compound & symmetry & system & method & remark & result & observed \\
\hline
Y2CoNiB2N2 & P-4m2 & - & PBEsol+DMFT & - & largest long-lived d-shell local moment in the paramagnetic state 0.106 Bohr magnetons; max. d-shell μ_inst 1.423 Bohr magnetons; quasiparticle mass enhancement factor m*/m_b 1.158 & - \\
NbNi5 & F-43m, no. 216 & - & HSE06 & - & enthalpy of formation -0.1 eV per atom & - \\
zinc-blende ZnSe & - & - & rSCAN & - & V/N 23 Å^3/atom & volume 22.55 Å³/atom (diffraction) \\
K2Pb2O3 & I213 & - & r²SCAN+rVV10 & - & V/N 21 Å^3/atom & volume 21.31 Å³/atom (diffraction) \\
AuBO2 & Cc & on the lattice of AgBO2 & r2SCAN & - & calculated E_gap 0.8 eV & - \\
Co3Ag2Ru3 & P3m1 & - & LDA & not the ground state & calculated E_gap 0.0 eV & - \\
Zn2SSe & P-4m2 & at 1.5 GPa & SCAN & doubtful: the cell isn't fully relaxed & V/N 20 Å^3/atom & - \\
SrCa2Si & P4/mmm, no. 123 & - & HSE06 & - & enthalpy of formation -0.1 eV per atom & - \\
BaCaGa4O8 & Imm2, no. 44 & pressurized to 10 GPa & optB88-vdW & - & calculated E_gap 3.5 eV & - \\
K2BaPtO4 & I-4m2, no. 119 & - & PBEsol & - & minimum optical phonon frequency ω_min at the Γ point (imaginary modes negative) 76.25 1/cm & - \\
Ga2InN2Sb & Cm, no. 8 & - & PBEsol & - & incompressibility 100 GPa & - \\
VOCl2Br & C2/m, no. 12 & in the TaOCl2Br lattice & DD-RSH-CAM & - & calculated lowest direct bandgap 2.459 eV & - \\
RuGe2 & C2/m, no. 12 & pressurized to 20 GPa & PBEsol & - & calculated E_gap 0.0 eV & - \\
NaBaZr2O6 & P4/mmm, no. 123 & - & PBEsol & without LO-TO splitting & top zone-centre optical mode 745 1/cm & - \\
SO2 & P212121, no. 19 & pressurized to 8 GPa & HSE06+D3(BJ) & without LO-TO splitting & top zone-centre optical mode 1373 1/cm & SO2 (Aea2) at ambient pressure: highest zone-centre phonon 1322 cm⁻¹ (infrared absorption) \\
BaRhAs2 & R-3m, no. 166 & - & r2SCAN & - & basal-plane resistivity scaling figure of merit (ρ_0λ) 15.59 10⁻¹⁶ Ω m²; out-of-plane (c-axis) ρλ product 35.76 10⁻¹⁶ Ω m² & - \\
ordered Sn0.6Si0.4 & Imm2, no. 44 & +1% axial strain in the [010] direction & r2SCAN & - & electronic DOS in a window of about ±0.2 eV centered on the Fermi energy 0.037 states/eV per atom; energy difference ΔE with respect to the unstrained lattice 0.851 meV/atom; axial stress under uniaxial loading (tensile positive) 0.949 GPa & - \\
3R-WS2 & R3m, no. 160 & +0.5% axial strain in the [11-20] direction & GFN1-xTB (tight binding) & doubtful: it relaxed to a cell whose proportions differ from the given one's by over 8% & V/N 17 Å^3/atom & unstrained WS2 (R3m): volume 17.74 Å³/atom (diffraction) \\
LaBr2I & R-3m, no. 166 & - & LDA & without LO-TO splitting & top zone-centre optical mode 183 1/cm & - \\
Zr4MgSiC2 & P-6m2, no. 187 & - & r2SCAN & - & electronic DOS in a window of about ±0.2 eV centered on the Fermi energy 0.531 states/eV per atom & - \\
V3Re & Cmmm, no. 65 & - & r2SCAN & - & calculated E_gap 0.0 eV & V3Re (A15, Pm-3n): band gap 0 eV (a metal, no gap) \\
HfCoCuSi2 & I-4m2, no. 119 & - & r²SCAN+rVV10 & - & V/N 13 Å^3/atom & - \\
CsNaCdS2 & P3m1 & - & PBEsol & - & minimum optical phonon frequency ω_min at the Γ point (imaginary modes negative) 55.10 1/cm & - \\
SnTiGe2Te2 & P4mm, no. 99 & +2.4% strain along the [001] axis, no transverse cell relaxation & HSE06 & - & calculated E_gap 0.0 eV & - \\
Zr4AlC2Sb & P-6m2 & - & PBEsol & - & minimum optical phonon frequency ω_min at the Γ point (imaginary modes negative) 72.50 1/cm; phonon-limited basal-plane resistivity at 300 K 20.73 uOhm cm; c-axis ρ_e-ph at 300 K 102.4 uOhm cm; EPC constant λ 0.370; electronic mean free path at T = 300 K 7.102 nm & - \\
CaMgLaGa & F-43m, no. 216 & - & vdW-DF-C09 & - & enthalpy of formation -0.3 eV per atom & - \\
Ge6SiC & R3m, no. 160 & +1% axial strain in the [0001] direction & r2SCAN & - & unit-cell parameter a 3.815 Å; c-axis length 37.78 Å; ρ_calc 4.978 g/cm³; mean distance to the closest neighbouring atom 2.250 Å; shortest Si–neighbor distance in the first coordination shell 1.896 Å; maximum first-shell bond length around silicon 1.896 Å & - \\
YScCu2Ga2 & P-3m1, no. 164 & - & HSE03 & - & electronic DOS in a window of about ±0.2 eV centered on the Fermi energy 0.358 states/eV per atom & - \\
CaPdGa2Si & Imm2, no. 44 & - & PBEsol & - & polycrystalline longitudinal sound velocity 4.883 km s⁻¹; transverse acoustic velocity v_T in polycrystalline form 2.538 km s⁻¹; Θ_D (elastic) 323.5 K & - \\
V6IrGa & Pm-3 & - & PBEsol & - & ν_H 0.298; polycrystalline longitudinal sound velocity 6.338 km s⁻¹; transverse acoustic velocity v_T in polycrystalline form 3.398 km s⁻¹; Θ_D (elastic) 478.4 K & - \\
Rb2ScCl5 & P4/mmm & - & SCAN+rVV10 & doubtful & average electron effective mass 2.53 m0 & - \\
MoPtNi2 & I4/mmm, no. 139 & - & PBEsol & doubtful & Drude ħω_p (c-axis component) 2.838 eV & - \\